Within AM05, tetragonal GaMoNbTi (P4mm, #99) is found to have a volume per atom of 15.7 Å³ per atom. Within hybrid DFT (HSE06), tetragonal ordered Sn0.375Ge0.625 (I-42m, #121) is found to have a volume per atom of 21.9 Å³ per atom. W3VSi2C6 (P3m1) (at 10 GPa) was studied in mBEEF, where its volume per atom equals 11.2 Å³ per atom. Cd2Zn3Al (R-3m) was studied in r²SCAN+D3(BJ), where its volume per atom equals 17.1 Å³ per atom. Within hybrid DFT (HSE06), tetragonal Ge4IrNi (P4/mmm, #123) is found to have a volume per atom of 16.1 Å³ per atom. HfTiAu2 (P4mm) (-2.25% biaxial strain in the (001) plane) was studied in PET-MAD-S 1.6 (machine-learned potential), where its volume per atom equals 17.8 Å³ per atom. Within AM05, rhombohedral Mg5S3Se3Zn (R3, #146) is found to have a volume per atom of 23.9 Å³ per atom. monoclinic N2S2SeY4 (C2/m, #12) was studied in DFT (r2SCAN), where its volume per atom equals 21.9 Å³ per atom. Within DFT (PBEsol), tetragonal Au3La4Zn (P4/mmm, #123) (at 8 GPa) is found to have a volume per atom of 23.2 Å³ per atom. Within BEEF-vdW, orthorhombic Mg4Sr (Fmmm, #69) is found to have a volume per atom of 30.1 Å³ per atom. In the lab, Mg4Sr (P63/mmc) shows a volume of 30.15 Å³/atom (diffraction). Within r²SCAN+SOC, hexagonal Ca2I6Sr (P-62m, #189) is found to have a volume per atom of 36.8 Å³ per atom. monoclinic Br3GaRb (C2/m, #12) was studied in PET-OMat-S (machine-learned potential), where its volume per atom equals 40.3 Å³ per atom. Within hybrid DFT (HSE06), AuCrS2 (R-3m) (-2% biaxial strain in the (10-10) plane) is found to have a volume per atom of 19.0 Å³ per atom. In experiments on unstrained AuCrS2 (R3m), the volume is 18.78 Å³/atom (diffraction). Within r²SCAN+SOC, monoclinic Cl4HgPbTl2 (C2/m, #12) ((100) plane strained biaxially by -1%) is found to have a volume per atom of 30.6 Å³ per atom. Within DFT (PBEsol), tetragonal CaLuS2 (P4/mmm, #123) is found to have a volume per atom of 20.1 Å³ per atom. ZrPd3 (I4/mmm) was studied in EAM (force field), where its volume per atom equals 17.1 Å³ per atom. Experimentally, ZrPd3 (P63/mmc) has a volume of 15.74 Å³/atom (diffraction). Within HSE06+D3(BJ), HfTaSnSe6 (P3m1) is found to have a volume per atom of 22.8 Å³ per atom. Within MS-B86bl, trigonal Al2Ba3O9Zr (P-3m1, #164) is found to have a volume per atom of 13.1 Å³ per atom. monoclinic NaPS2 (C2/c, #15) was studied in DFT (r2SCAN), where its volume per atom equals 21.6 Å³ per atom. rhombohedral BP (R-3m, #166) was studied in DFT (r2SCAN), where its volume per atom equals 11.7 Å³ per atom. Measurements on BP (F-43m) find a volume of 11.77 Å³/atom (diffraction). Within vdW-DF-cx, monoclinic In2S2Te (Cc, #9) is found to have a volume per atom of 29.4 Å³ per atom. Within DFT (r2SCAN), trigonal IO6PtRb (P312, #149) is found to have a volume per atom of 16.6 Å³ per atom. tetragonal ordered AlAs0.4Sb0.6 (I-4m2, #119) was studied in DFT-LDA, where its volume per atom equals 25.8 Å³ per atom. Within PET-OMat-S (machine-learned potential), tetragonal Ga3Ir4Zn (P4/mmm, #123) is found to have a volume per atom of 14.2 Å³ per atom. Within DFT-LDA, rhombohedral InS6Y3 (R3, #146) is found to have a volume per atom of 23.2 Å³ per atom. Within TM, trigonal LiSe2Zr (P-3m1, #164) (under uniaxial strain of +1.5% in the [0001] direction) is found to have a volume per atom of 19.7 Å³ per atom. CuAu-type IrNb ((110) plane strained biaxially by +1.6%) was studied in PET-OMAD-S (machine-learned potential), where its volume per atom equals 15.7 Å³ per atom. As measured, unstrained IrNb (P4/mmm) has a volume of 15.67 Å³/atom (diffraction). Within DFT (r2SCAN), CaZnAs (C2/m) is found to have a volume per atom of 22.7 Å³ per atom. Within r²SCAN+SOC, MoVRuC (P-3m1) is found to have a volume per atom of 12.1 Å³ per atom. Within BLYP, β1-AlCu3 (Fm-3m, #225) (under uniaxial strain of +1.5% in the [111] direction) is found to have a volume per atom of 13.2 Å³ per atom. orthorhombic CsI4KPd (Pmmm, #47) was studied in DFT (PBEsol), where its volume per atom equals 44.9 Å³ per atom. rhombohedral Al3As5B2 (R3m, #160) ((10-10) plane strained biaxially by +1.2%) was studied in r²SCANh, where its volume per atom equals 19.4 Å³ per atom.